Computed values

Q: What does r2SCAN+SOC give for cubic MnCo2Al (Fm-3m)?
A: The net moment is 1.04 μB per atom.
Measurements on it find a saturation moment per atom of 1.018 μB.